DFT results

At the LDA level, a Sb-on-Te substitution (Sb_Te) in tetragonal Ga2Se2Te (I41md) (substituted fraction x = 1/6) (remark: doubtful) shows a computed width of the largest electronic gap close to E_F of 0.711 eV.
As measured, undoped Mg2SiO4 (forsterite, Pnma) has a band gap of 8.4 eV (single crystal). According to r2SCANh, a Cd-on-Mg substitution (Cd_Mg) (4-fold site) in orthorhombic Mg2SiO4 (Cmc21) (substituted fraction x = 1/20) has a computed width of the largest electronic gap close to E_F of 6.051 eV and a computed E_gap (HOMO-LUMO) of 6.051 eV.
At the r²SCAN level, the neutral Se vacancy (V_Se) (site 5 of 8) in monoclinic ordered Mg0.5Zn0.5Se (Cm) (32-atom host supercell) shows a computed width of the largest electronic gap close to E_F of 2.235 eV and a computed E_gap (HOMO-LUMO) of 2.235 eV.
According to DD-PBE0, the neutral Mg vacancy (V_Mg) (next to 4 Te) in monoclinic Mg2Zn2STe3 (Pm) (32-atom host supercell) has a computed width of the largest electronic gap close to E_F of 1.416 eV, a total magnetization of the cell of 1.996 μ_B and a highest spin magnetic moment among all atomic sites of 0.291 μ_B.
According to GW (G0W0 from r2SCAN), MgNiO2 (Pmmm) has a computed width of the largest electronic gap close to E_F of 4.394 eV and a computed E_gap (HOMO-LUMO) of 4.394 eV.
At the HSE level, neutral antisite P on the In sublattice (P_In) in orthorhombic InAl3P3As (Pmm2) (32-atom host supercell) shows a computed width of the largest electronic gap close to E_F of 0.726 eV.
As measured, undoped TiO2 (anatase, I41/amd) has a band gap of 3.2 eV (bulk). According to vdW-DF2, a Ge-on-O substitution (Ge_O) in anatase TiO2 (I41/amd) (substituted fraction x = 1/20) has a computed width of the largest electronic gap close to E_F of 1.675 eV and a computed E_gap (HOMO-LUMO) of 0.269 eV.
At the HSE level, a Sr-on-Cs substitution (Sr_Cs) (19-fold site) in rhombohedral Cs2NaGaF6 (R-3m) (substituted fraction x = 1/8) shows a computed width of the largest electronic gap close to E_F of 4.400 eV, a computed E_gap (HOMO-LUMO) of 1.968 eV and a total magnetization of the cell of 1 μ_B.
Measurements on undoped SiO2 (hexagonal, P3121) find a band gap of 8.9 eV (direct). At the GGA-PBEsol level, Se substituting for O (site 2 of 8) in SiO2 (C2/m) (1 in 24) shows a computed width of the largest electronic gap close to E_F of 4.089 eV and a computed E_gap (HOMO-LUMO) of 4.089 eV.
At the GGA-PBEsol level, orthorhombic Cs2Cu2ZrTe4 (C222) shows a computed width of the largest electronic gap close to E_F of 1.142 eV and a computed E_gap (HOMO-LUMO) of 1.142 eV.
At the HSE level, neutral antisite Ge on the Si sublattice (Ge_Si) (next to 2 Ge and 2 Si) in tetragonal SnGeSi4 (I-4m2) (30-atom host supercell) shows a computed width of the largest electronic gap close to E_F of 0.810 eV and a computed E_gap (HOMO-LUMO) of 0.810 eV.
According to HSE, In3AlP2Sb2 (Fmm2) has a computed width of the largest electronic gap close to E_F of 0.694 eV and a computed E_gap (HOMO-LUMO) of 0.694 eV.
At the HSE06+D3(BJ) level, P substituting for Se (site 3 of 3) in ZrSn2Se6 (P-3m1) (1 in 24) shows a computed width of the largest electronic gap close to E_F of 0.742 eV and a highest spin magnetic moment among all atomic sites of 0.217 μ_B.
Experimentally, undoped ZnSnO3 (R3c) has a band gap of 3.4 eV. According to GGA-PBEsol, W substituting for Zn in LiNbO3-type ZnSnO3 (R3c) (1 in 8) (remark: doubtful: the moment doesn't fit the electron count, so bands are partly filled on this k-mesh) has a computed width of the largest electronic gap close to E_F of 0.922 eV and a computed E_gap (HOMO-LUMO) of 0.000 eV.
According to r²SCAN, Si substituting for Sb (site 2 of 2) in Ga2Al3P3Sb2 (Cm) (1 in 6) has a computed width of the largest electronic gap close to E_F of 0.761 eV and a computed E_gap (HOMO-LUMO) of 0.000 eV.
At the PBE0-1/3 level, an As-on-Cu substitution (As_Cu) (site 2 of 2) in orthorhombic BaCu3O4 (Cmmm) (substituted fraction x = 1/12) (remark: doubtful: the moment doesn't fit the electron count, so bands are partly filled on this k-mesh) shows a computed width of the largest electronic gap close to E_F of 2.793 eV, a computed E_gap (HOMO-LUMO) of 0.000 eV, a total magnetization of the cell of 3.5 μ_B and a highest spin magnetic moment among all atomic sites of 0.703 μ_B.
According to r2SCAN+D3(BJ)-ATM+SOC, monoclinic LaY2Lu3O9 (Cm) has a computed width of the largest electronic gap close to E_F of 4.038 eV and a computed E_gap (HOMO-LUMO) of 4.038 eV.
At the DD-RSH-CAM level, the neutral S vacancy (V_S) (next to 4 Zn) in monoclinic Cd2Zn3S3Se2 (Cm) (30-atom host supercell) shows a computed width of the largest electronic gap close to E_F of 2.006 eV and a computed E_gap (HOMO-LUMO) of 2.006 eV.
When undoped ZnV2O6 (C2/m) is measured, the band gap is 2.09 eV (powder, diffuse reflectance). According to GGA-PBEsol, a Pd-on-Zn substitution (Pd_Zn) in monoclinic ZnV2O6 (C2) (substituted fraction x = 1/4) (remark: doubtful: this method may have relaxed the cell to another structure than the given one) has a computed width of the largest electronic gap close to E_F of 1.196 eV and a computed E_gap (HOMO-LUMO) of 1.196 eV.
In the lab, SrY2O4 (Pnma) shows a band gap of 6.1 eV (vacuum-ultraviolet reflectance). At the optB86b-vdW level, orthorhombic SrY2O4 (Cmcm) shows a computed width of the largest electronic gap close to E_F of 3.155 eV and a computed E_gap (HOMO-LUMO) of 3.155 eV.
According to DD-PBE0, trigonal ordered In0.375Ga0.625Se (P3m1) has a computed width of the largest electronic gap close to E_F of 1.327 eV and a computed E_gap (HOMO-LUMO) of 1.327 eV.
According to HSE, O substituting for N (site 2 of 3) in Mg3CrN4 (Pmn21) (1 in 16) has a computed width of the largest electronic gap close to E_F of 2.020 eV, a computed E_gap (HOMO-LUMO) of 2.020 eV, a total magnetization of the cell of 1 μ_B and a highest spin magnetic moment among all atomic sites of 0.875 μ_B.
According to HSE, a neutral Sc-on-Y antisite in YScIn2N4 (Cmmm) (32-atom cell) has a computed width of the largest electronic gap close to E_F of 0.941 eV and a computed E_gap (HOMO-LUMO) of 0.941 eV.
According to PBE0, orthorhombic RbKAuSb (Ama2) has a computed width of the largest electronic gap close to E_F of 2.325 eV and a computed E_gap (HOMO-LUMO) of 2.325 eV.
According to PBE0, a Br-on-O substitution (Br_O) in rhombohedral Sr4IrO6 (R-3c) (substituted fraction x = 1/24) (remark: doubtful) has a computed width of the largest electronic gap close to E_F of 2.209 eV.
At the HSE level, a Sc-on-Sr substitution (Sc_Sr) (7-fold site) in rhombohedral Sr4HgPb2 (R-3m) (substituted fraction x = 1/16) (remark: doubtful) shows a computed width of the largest electronic gap close to E_F of 0.203 eV, a computed E_gap (HOMO-LUMO) of 0.203 eV and a total magnetization of the cell of 1 μ_B.
When undoped MgGeP2 (sphalerite, F-43m) is measured, the band gap is 2.0 eV. At the LDA level, a Si-on-Mg substitution (Si_Mg) in tetragonal MgGeP2 (I-42d) (substituted fraction x = 1/8) (remark: doubtful) shows a computed width of the largest electronic gap close to E_F of 0.334 eV.
According to sX-LDA, Bi substituting for Se (site 2 of 4) in Zn7S3Se4 (R3m) (1 in 12) (remark: doubtful: a missing or small moment may come from starting with too little spin, or none) has a computed width of the largest electronic gap close to E_F of 1.049 eV, a total magnetization of the cell of 0.000 μ_B and a highest spin magnetic moment among all atomic sites of 0.000 μ_B.
According to HSE, the neutral H vacancy (V_H) (1-fold site) in tetragonal K3MnH5 (I4/mcm) (36-atom host supercell) (remark: not the ground state) has a computed width of the largest electronic gap close to E_F of 2.030 eV, a computed E_gap (HOMO-LUMO) of 1.468 eV, a total magnetization of the cell of 19 μ_B and a highest spin magnetic moment among all atomic sites of 3.751 μ_B.
At the HSE06+D3(BJ) level, monoclinic Sn3PtS4Se4 (Pm) shows a computed width of the largest electronic gap close to E_F of 1.350 eV and a computed E_gap (HOMO-LUMO) of 1.350 eV.
In experiments on undoped CaIn2O4 (Pnma), the band gap is 3.2 eV (powder, approximate, RuO2-loaded photocatalyst). According to r2SCAN+D4, a neutral O vacancy (next to 2 Ca and 3 In) in CaIn2O4 (Cmcm) (28-atom cell) (remark: doubtful) has a computed width of the largest electronic gap close to E_F of 1.112 eV.
At the SOGGA level, a Cd-on-Zn substitution (Cd_Zn) (site 1 of 2) in tetragonal ordered Mg0.2Zn0.8Te (I-4m2) (substituted fraction x = 1/12) shows a computed width of the largest electronic gap close to E_F of 1.246 eV and a computed E_gap (HOMO-LUMO) of 1.246 eV.